{"formula": "MgZn4S5", "sg": "P3m1", "xc": "r2SCAN+rVV10", "formation energy [eV per atom]": -1.10}
{"formula": "Co3Si", "sg": "P63/mmc", "xc": "revTPSS", "formation energy [eV per atom]": -0.34}
{"formula": "strontium zirconium selenide", "sg": "Pnma", "xc": "r²SCAN", "formation energy [eV per atom]": -1.89}
{"formula": "strontium aluminate", "sg": "C2", "xc": "r²SCAN", "formation energy [eV per atom]": -3.32, "measured": "SrAl2O4 (SOL-A): formation enthalpy = -559.4 kcal/mol, or -3.465 eV/atom (298 K)"}
{"formula": "magnesium antimonate", "sg": "Pbcn", "xc": "HSE", "formation energy [eV per atom]": -1.68, "measured": "MgSb2O6 (bystromite (tetragonal), P42/mnm): formation enthalpy = -1743 kJ/mol, or -2.007 eV/atom (powder, 298.15 K, high-temperature oxide melt solution calorimetry)"}
{"formula": "Tl₂NiMn₂O₆", "sg": "R3̄", "xc": "HSE", "formation energy [eV per atom]": -1.38}
{"formula": "NaTa3N5", "sg": "Cmcm", "xc": "r²SCAN", "formation energy [eV per atom]": -1.17}
{"formula": "inverse spinel nickel aluminate", "sg": "Imma", "xc": "r2SCAN+U", "formation energy [eV per atom]": -2.73, "measured": "NiAl2O4 (Fd-3m): formation enthalpy = -1915.9 kJ/mol (298 K)"}
{"formula": "Zn₃MnS₄", "sg": "I4̄2m", "xc": "r²SCAN", "formation energy [eV per atom]": -1.00}
{"formula": "Y2P4O13", "sg": "C2/c", "xc": "r²SCAN", "formation energy [eV per atom]": -2.87}
{"formula": "RbCu2VS4", "sg": "Ama2", "xc": "r²SCAN", "formation energy [eV per atom]": -0.99}
{"formula": "Fe₃Ir₁₃", "sg": "Im3̄m", "xc": "r²SCAN", "formation energy [eV per atom]": -0.07}
{"formula": "ordered Mn₃Ge₀.₅Si₀.₅", "sg": "P4/mmm", "xc": "r²SCAN", "formation energy [eV per atom]": -0.22}
{"formula": "CuInSeS", "sg": "I2₁2₁2₁", "xc": "HSE", "formation energy [eV per atom]": -0.61}
{"formula": "MgHg₂Se₃", "sg": "Cmc2₁", "xc": "r2SCAN+U", "formation energy [eV per atom]": -0.65}
{"formula": "cubic calcium titanate", "sg": "Pm3̄m", "xc": "r²SCAN", "formation energy [eV per atom]": -3.40, "measured": "CaTiO3 (Pnma): formation enthalpy = -1660.6 kJ/mol (298 K)"}
{"formula": "ThPb", "sg": "Fm3̄m", "xc": "r²SCAN", "formation energy [eV per atom]": -0.48}
{"formula": "ordered Mg₀.₂Hg₀.₄Cd₀.₄Te", "sg": "I4̄m2", "xc": "r2SCAN+rVV10", "formation energy [eV per atom]": -0.47}
{"formula": "tellurium", "sg": "I422", "xc": "r2SCAN+rVV10", "formation energy [eV per atom]": 0.19, "measured": "Te (amorphous): formation enthalpy = 2.7 kcal/mol (298 K)"}
{"formula": "Zn₃In₂Te₆", "sg": "R3", "xc": "r²SCAN", "formation energy [eV per atom]": -0.51}
{"formula": "KLiFe2Si4O12", "sg": "C2", "xc": "r2SCAN+U", "formation energy [eV per atom]": -2.63}
{"formula": "Fe₇Si₂", "sg": "P3̄m1", "xc": "r²SCAN", "formation energy [eV per atom]": -0.20}
{"formula": "K₂NiO₂", "sg": "I4/mmm", "xc": "HSE", "formation energy [eV per atom]": -1.32}
{"formula": "Ir₂InB₂", "sg": "Cmmm", "xc": "r²SCAN", "formation energy [eV per atom]": 0.11}
{"formula": "Cd2MnTe3", "sg": "I-4m2", "xc": "r²SCAN", "formation energy [eV per atom]": -0.57}
{"formula": "molybdenum tetraphosphide", "sg": "C2/c", "xc": "r²SCAN", "formation energy [eV per atom]": -0.40}
{"formula": "Ga₂AlN₃", "sg": "Cmc2₁", "xc": "r²SCAN", "formation energy [eV per atom]": -0.98}
{"formula": "Ti₃CO", "sg": "C2/c", "xc": "r²SCAN", "formation energy [eV per atom]": -1.57}
{"formula": "GaTiTaO₆", "sg": "P4₂nm", "xc": "r²SCAN", "formation energy [eV per atom]": -2.88}
{"formula": "Sc₃MgCo₂", "sg": "R3̄m", "xc": "r²SCAN", "formation energy [eV per atom]": -0.03}
{"formula": "FeNiP", "sg": "P-62m", "xc": "r²SCAN", "formation energy [eV per atom]": -0.42}
{"formula": "Ti₃NbIn₂N₂", "sg": "P3m1", "xc": "r²SCAN", "formation energy [eV per atom]": -1.09}